Calculated properties

formula	space group	functional	remark	result	experiment
SrBi2Mo4O16	C2/c	HSE06	-	calculated least direct gap 3.81 eV	-
calcium-ferrite-type CaGa2O4	Pnma	HSE06	-	calculated least direct gap 5.18 eV	-
Li4ZnN2	Immm	HSE06	-	calculated least direct gap 2.35 eV	-
Sr2O(CN2)	Ibam	HSE06	-	calculated least direct gap 4.57 eV	-
Ba2Zn(PO4)2	C2/m	HSE06	-	calculated least direct gap 5.70 eV	-
IrVI6	P-31m	HSE06	-	calculated least direct gap 1.81 eV; calculated band gap with spin-orbit coupling 1.71 eV	-
wurtzite GaAs	-	HSE06	-	calculated least direct gap 1.44 eV	GaAs (F-43m): band gap 1.4 eV (300 K)
paraelectric SbSI	-	HSE06	-	calculated least direct gap 2.39 eV	smallest direct gap 1.88 eV (paraelectric, along c, 298 K, E parallel to c, absorption edge)
TiP2S6	Fdd2	HSE06	-	calculated least direct gap 2.36 eV	-
LiSr2GaAs2F2	P-4m2	HSE06	-	calculated least direct gap 1.63 eV	-
Rb3ErF6	Fm-3m	HSE06	4f levels left out	calculated least direct gap 7.94 eV	-
tetradymite (Bi2Te2S)	-	HSE06	-	calculated least direct gap 0.66 eV; calculated band gap with spin-orbit coupling 0.31 eV	band gap 0.22 eV (polycrystal, from the Seebeck coefficient against temperature)
Na2Mo2O7	Cmce	HSE06	-	calculated least direct gap 4.58 eV	-
BeGeN2	Pna21	HSE06	-	calculated least direct gap 5.00 eV; calculated band gap with spin-orbit coupling 4.99 eV	BeGeN2 (Pmc21): band gap 4.9 eV (powder, diffuse reflectance)
rh-In2O3	-	HSE06	-	calculated least direct gap 2.78 eV; density 7.27 g/cm³; energy above competing phases 26 meV/atom	density 7.311 g/cm³ (hexagonal); In2O3 (bixbyite, Ia-3): band gap 2.9 eV
MgAl2Se4	I-4	HSE06	-	calculated least direct gap 3.78 eV	-
MgFeCrO4	Imma	r²SCAN+U	-	calculated least direct gap 1.64 eV	-
Cu3ScO6	Cmmm	HSE06	-	calculated least direct gap 1.83 eV; density 5.47 g/cm³; energy above competing phases 227 meV/atom	-
TlBiSe2	R-3m	HSE06	-	calculated least direct gap 0.50 eV; calculated band gap with spin-orbit coupling 0.12 eV	-
Gd3RuO7	Cmc21	HSE06	-	calculated least direct gap 2.32 eV; density 7.83 g/cm³; energy above competing phases 7 meV/atom	-
CdAl4P4Se	R3m	HSE06	-	calculated least direct gap 3.09 eV; calculated band gap with spin-orbit coupling 2.15 eV	-
rhombohedral FeF3	R-3c	HSE06	-	calculated least direct gap 5.46 eV	-
MgCd2S3	Cmc21	HSE06	-	calculated least direct gap 2.94 eV	-
Na8Si7O18	R-3m	HSE06	-	calculated least direct gap 6.65 eV	-